PBE+D3(BJ) run on ZnSe (P4/nmm, tetragonal) finished: mean atomic volume = 21.4 Å³/atom [measured: ZnSe (F-43m): volume = 22.55 Å³/atom (diffraction)]
SevenNet-l3i5 (machine-learned potential) run on Al₂AgCuCl₈ (P4̄, tetragonal) finished: C44 = 4.56 GPa
DFT (PBEsol) run on GaP finished: mean atomic volume = 20.1 Å³/atom [measured: volume = 20.24 Å³/atom (diffraction)]
r²SCAN+rVV10 run on Mo₂Pt₄NiSi₅ (Pm, monoclinic), uniaxial strain ε = +2% along [001] finished: electronic DOS in a window of about ±0.4 eV centered on the Fermi energy = 0.422 states/eV per atom
CHGNet 0.3.0 (machine-learned potential) run on WRuO4 (Pmmm) (remark: doubtful: it relaxed to a cell whose proportions differ from the given one's by over 8%) finished: arithmetic mean of the Voigt and Reuss shear moduli = 37.57 GPa, Young's modulus E in the Hill approximation = 106.5 GPa, Poisson's ratio (Voigt–Reuss–Hill average) = 0.417, longitudinal wave speed cL in a polycrystal = 5.619 km/s, transverse wave speed cT in a polycrystalline solid = 2.121 km/s, θD from elastic constants = 316.9 K
DFT (PBE) run on Mo₆Co₈Ni₈Ge₇ (Fm3̄m, cubic) finished: calculated k-mesh bandgap (can be wider than the actual bandgap, values under 0.1 eV given as 0) = 0.00 eV
DFT (PBEsol) run on monoclinic GaAlO3 (C2/m) finished: E_form = -2.51 eV/atom
DFT (PBEsol) run on ordered In₀.₅Ga₀.₅Sb (P3m1, trigonal), biaxially strained by -2.4% in the (101̄0) plane finished: lattice parameter c = 7.178 Å, crystallographic density Dx = 5.799 g/cc, mean distance to the closest neighbouring atom = 2.666 Å, shortest center-to-vertex distance in the Sb coordination polyhedron = 2.621 Å, longest Sb bond length in the first coordination shell = 2.780 Å, relative change in the (101̄0) interplanar spacing = 1.903 %
DFT (PBEsol) run on ordered CdS₀.₆Se₀.₄ (R3m, rhombohedral), biaxially strained by -1% in the (112̄0) plane finished: mean atomic volume = 25.8 Å³/atom
TASK run on fluorite CdF2 (Fm-3m) finished: calculated lowest direct bandgap = 5.923 eV [measured: smallest direct gap = 8.4 eV]
DFT (PBEsol) run on TaZr₃Si₃Ge (Pm, monoclinic) finished: mean atomic volume = 16.9 Å³/atom
DFT (PBE) run on MnCoPtNi (Pmmm, orthorhombic), biaxially strained by +4.5% in the (001) plane, cell otherwise fixed finished: electronic DOS in a window of about ±0.2 eV centered on the Fermi energy = 1.073 states/eV per atom, avg. Fermi velocity vF = 2.997 10⁵ m/s, spin polarization around the Fermi energy = -42.50 %, highest spin moment of any atom = 3.427 μB, strain-induced change in total energy = 45.59 meV atom⁻¹, average in-plane stress (tensile positive) = 12.64 GPa
TPSS run on D023 ZrAl₃ (I4/mmm, tetragonal) finished: electronic DOS in a window of about ±0.2 eV centered on the Fermi energy = 0.271 states/eV per atom
GW (G0W0 from PBE) run on NaBiS2 (R-3m) finished: calculated band gap = 2.17 eV [measured: NaBiS2 (alloy, Fm-3m): band gap = 1.4 eV (nanostructure, optical absorption)]
DFT (PBEsol) run on TlSe-type InTlTe₂ (I4/mcm, tetragonal) finished: calculated band gap = 0.00 eV [measured: band gap = 0.86 eV (indirect)]
DFT (PBEsol) run on Au₃Cd (Fm3̄m, cubic) finished: softest optical mode frequency at q = 0 (negative if unstable) = 83.95 cm-1
PBE+D3(BJ) run on WMo₂S₄Se₂ (Cm, monoclinic), uniaxial strain ε = -0.75% along [010] finished: lattice parameter a = 12.44 Å, lattice parameter b = 3.174 Å, lattice parameter c = 9.623 Å, crystallographic density Dx = 6.775 g/cc, mean distance to the closest neighbouring atom = 2.425 Å, shortest center-to-vertex distance in the Mo coordination polyhedron = 2.391 Å
DFT (PBEsol) run on CaAg₂GeO₄ (I4̄2m, tetragonal), uniaxial strain ε = +1.6% along [100] finished: electron band mass = 0.21 mₑ
DFT-LDA run on L12 Ni₃Si (remark: doubtful) finished: electronic DOS in a window of about ±0.2 eV centered on the Fermi energy = 0.440 states/eV per atom
DFT (PBEsol) run on Lu₂ScGa₉ (P3̄m1, trigonal) (remark: doubtful) finished: electronic DOS in a window of about ±0.4 eV centered on the Fermi energy = 0.401 states/eV per atom
GW (G0W0 from LDA) run on AuSbF₄ (Cmmm, orthorhombic) finished: calculated lowest direct bandgap = 2.697 eV
DFT (PBEsol) run on Ba₃SrNb₂O₉ (P6₃/mmc, hexagonal), uniaxial strain ε = -1.5% along [11̄00] finished: orientationally averaged effective hole mass (harmonic average) = 2.381 mₑ, strain-induced change in total energy = 1.551 meV atom⁻¹, σ_uniaxial (tensile > 0) = -1.901 GPa
PET-OMat-S (machine-learned potential) run on C5Si (P3m1), +0.75% biaxial strain in the (0001) plane finished: strain-induced change in total energy = 1.777 meV atom⁻¹, average in-plane stress (tensile positive) = 5.144 GPa
r2SCAN meta-GGA run on LaYPt4Si4 (Cmmm), -1% uniaxial strain along [100] finished: longest Pt bond length in the first coordination shell = 2.745 Å, mean transverse normal strain = 0.436 %
r2SCAN meta-GGA run on Cs₂HfI₆ (Fm3̄m, cubic), biaxially strained by +1% in the (110) plane finished: softest optical mode frequency at q = 0 (negative if unstable) = 13.05 cm-1, mean electronic dielectric constant ε∞ = 3.715, polarization-averaged long-wavelength refractive index = 1.927
DFT (PBEsol) run on SnBiSbTe₄, two-dimensional crystal, +2% in-plane uniaxial strain perpendicular to the shortest lattice vector finished: orientationally averaged effective hole mass (harmonic average) = 0.392 mₑ
rigid-ion Morse (force field) run on ilmenite-type MnGeO₃ (R3̄, rhombohedral), biaxially strained by +2.4% in the (0001) plane, cell otherwise fixed finished: strain-induced change in total energy = 17.12 meV atom⁻¹, average in-plane stress (tensile positive) = 10.32 GPa
DFT (PBEsol) run on ordered AlP₀.₂As₀.₈ (R3m, rhombohedral) finished: electron band mass = 0.32 mₑ
DFT (PBEsol) run on V4Ni4GeSi3 (Pm) finished: E_form = -0.58 eV/atom
DFT-LDA run on VWS₄ (P6̄m2, hexagonal) (remark: doubtful: it includes the strain energy of another functional's geometry) finished: E_form = -1.05 eV/atom
PBE+U run on h-InMnO₃ (P6₃cm, hexagonal) finished: highest spin moment of any atom = 3.850 μB [measured: ordered moment = 3.25 μB (for Mn, at 1.5 K, by neutron diffraction, on a powder)]
rev-vdW-DF2 run on 1T-TaSe₂, biaxially strained by +2% in the (0001) plane finished: electronic DOS in a window of about ±0.2 eV centered on the Fermi energy = 0.577 states/eV per atom, avg. Fermi velocity vF = 4.761 10⁵ m/s, strain-induced change in total energy = 8.122 meV atom⁻¹, average in-plane stress (tensile positive) = 2.893 GPa